CaCdCl4, 2D sheet, uniaxial strain of -3% in the sheet plane, transverse to the shortest primitive vector
functional: DFT-PBE
lateral strain ε_lat (in-plane): 0.882 %

inverse perovskite Ti3AlN, under 6 GPa
functional: PBEsol+U
mean atomic volume: 13.6 Å³ per atom

La2PbSnO6 (R-3, no. 148)
functional: MACE-MPA-0+D3(BJ) (machine-learned potential)
elastic tensor component C44: 31.75 GPa
isotropic Poisson ratio (VRH): 0.309
polycrystalline longitudinal sound velocity: 4.295 km s⁻¹
speed of sound (shear waves, polycrystal): 2.260 km s⁻¹
Θ_D (elastic): 297.2 K

Li2Sb2O3Te3 (R3)
functional: PET-OMat-S (machine-learned potential)
mean atomic volume: 21.5 Å³ per atom

Zn2SSe (R3m, no. 160)
functional: DFT-PBEsol
mean atomic volume: 20.8 Å³ per atom

Hg2NBr (R3m, no. 160), under 4 GPa
functional: PET-OMat-S+D3(BJ) (machine-learned potential)
mean atomic volume: 22.3 Å³ per atom

Pb4P (I4/mmm)
functional: DFT-PBE
electronic density of states near the Fermi level (within about 0.2 eV): 0.439 states/eV per atom

CoPd2Pt (Cm)
functional: MACE-MPA-0 (machine-learned potential)
lowest zone-centre optic mode frequency (negative when imaginary): 91.67 cm⁻¹

BaSrHfZrO6 (P42/mmc)
functional: DFT-PBE
remark: doubtful: it includes the strain energy of another functional's geometry
ΔE_f: -3.32 eV/atom

IrCu6Al (R-3m, no. 166), -3% isotropic strain within the (0001) plane
functional: DFT-r2SCAN
a-axis lattice constant: 3.969 Å
length of lattice vector c: 20.74 Å
ρ: 10.57 g/cm^3
nearest-neighbor distance averaged over all atoms: 2.432 Å
shortest Ir–neighbor distance in the first coordination shell: 2.487 Å
maximum distance from Ir to its first-shell neighbors: 2.857 Å

C (Fd-3m), -1.5% biaxial strain in the (001) plane
functional: LCBOP (force field)
mean atomic volume: 5.5 Å³ per atom
lab value: unstrained C (Fd-3m): volume 5.67 Å³/atom (diffraction)

Cu2GeSiO6 (R3, no. 146)
functional: MACE-MPA-0 (machine-learned potential)
ΔE_f: -1.55 eV/atom

anti-Ruddlesden-Popper Ca4Sb2O, +1.6% isotropic strain within the (001) plane
functional: PBE+D3
directionally averaged hole effective mass (harmonic mean): 0.307 m_0

ZrNbC2 (R-3m), on the lattice of VNbC2
functional: DFT-PBE
electronic density of states near the Fermi level (within about 0.2 eV): 0.269 states/eV per atom
average Fermi velocity: 6.900 10⁵ m/s

trigonal Se (P3221, no. 154), +1.6% isotropic strain within the (10-10) plane
functional: DFT-HSE06
theoretical E_g (direct): 0.970 eV
lab value: unstrained Se (P3221): smallest direct gap 1.95 eV (at an unstated temperature)

W2Co2CS (Pmn21, no. 31), uniaxially strained by +2% along [010]
functional: PW91
electronic density of states near the Fermi level (within about 0.4 eV): 0.598 states/eV per atom